Zn2STe (space group I-42d)
functional: Stillinger-Weber (force field)
mean atomic volume: 24.2 Å3/atom

Ta2NbMo3Co15Pt3 (space group P1)
functional: DFT-PBEsol
mean atomic volume: 12.0 Å3/atom

SnTe (space group Pnma)
functional: rev-vdW-DF2
mean atomic volume: 32.2 Å3/atom
measured: SnTe (Fm-3m): volume = 31.55 Å³/atom (diffraction)

Mg2Si (space group Fm-3m)
functional: revTPSS
mean atomic volume: 21.2 Å3/atom
measured: volume = 21.34 Å³/atom (diffraction)

La2Sc4As2S (space group Cm)
functional: SevenNet-l3i5 (machine-learned potential)
mean atomic volume: 24.2 Å3/atom

SrIr2Ge2 (space group I4/mmm)
functional: r2SCAN+SOC
mean atomic volume: 19.0 Å3/atom

Sn2In2Ag3 (space group C2/m)
functional: DFT-r2SCAN
mean atomic volume: 23.2 Å3/atom

Ca4Cd3Ag (space group Im-3m)
functional: PET-OMat-S (machine-learned potential)
mean atomic volume: 27.9 Å3/atom

NiPt2Fe2Mn (space group P4/mmm)
functional: SevenNet-0 (machine-learned potential)
remark: not the ground state
mean atomic volume: 12.4 Å3/atom

NbTaBi2O8 (space group P2)
functional: DFT-r2SCAN
mean atomic volume: 13.3 Å3/atom

orthorhombic InAgS2
functional: PET-MAD-S 1.6 (machine-learned potential)
mean atomic volume: 24.7 Å3/atom
measured: volume = 24.22 Å³/atom (diffraction)

NiRhVTa5 (space group Pmm2)
functional: DFT-r2SCAN
mean atomic volume: 16.0 Å3/atom

CrMo3C2N2 (space group P3m1)
functional: SevenNet-l3i5 (machine-learned potential)
mean atomic volume: 10.0 Å3/atom

Co4Zr3Ge4 (space group Immm)
functional: DFT-HSE06
mean atomic volume: 14.6 Å3/atom

AlAuTa2 (space group P4/mmm)
functional: DFT-r2SCAN
mean atomic volume: 16.8 Å3/atom

Al3Zr2 (space group P4/m)
functional: PET-OMAD-S (machine-learned potential)
mean atomic volume: 18.2 Å3/atom

TaPt2 (space group I4/mmm)
functional: DFT-PBEsol
mean atomic volume: 15.9 Å3/atom
measured: TaPt2 (Cmcm): volume = 15.90 Å³/atom (diffraction)

Cu2Co5V (space group I4/mmm)
functional: DFT-r2SCAN
remark: doubtful
mean atomic volume: 11.3 Å3/atom

WVAs8 (space group C2)
functional: DFT-PBEsol
mean atomic volume: 19.1 Å3/atom

Sr2SiO4 (space group Fddd)
functional: AM05
mean atomic volume: 15.1 Å3/atom

BiBaSbB2O7 (space group R3)
functional: PBEsol+D3(BJ)
mean atomic volume: 13.8 Å3/atom

Ge4C (space group R-3m)
functional: DFT-r2SCAN
mean atomic volume: 18.4 Å3/atom

Ag2Mg4Ca (space group P4_2/mnm)
functional: PET-OMAD-S (machine-learned potential)
mean atomic volume: 22.4 Å3/atom

AlZn2AgSe4 (space group I-42m)
functional: SevenNet-l3i5 (machine-learned potential)
mean atomic volume: 24.5 Å3/atom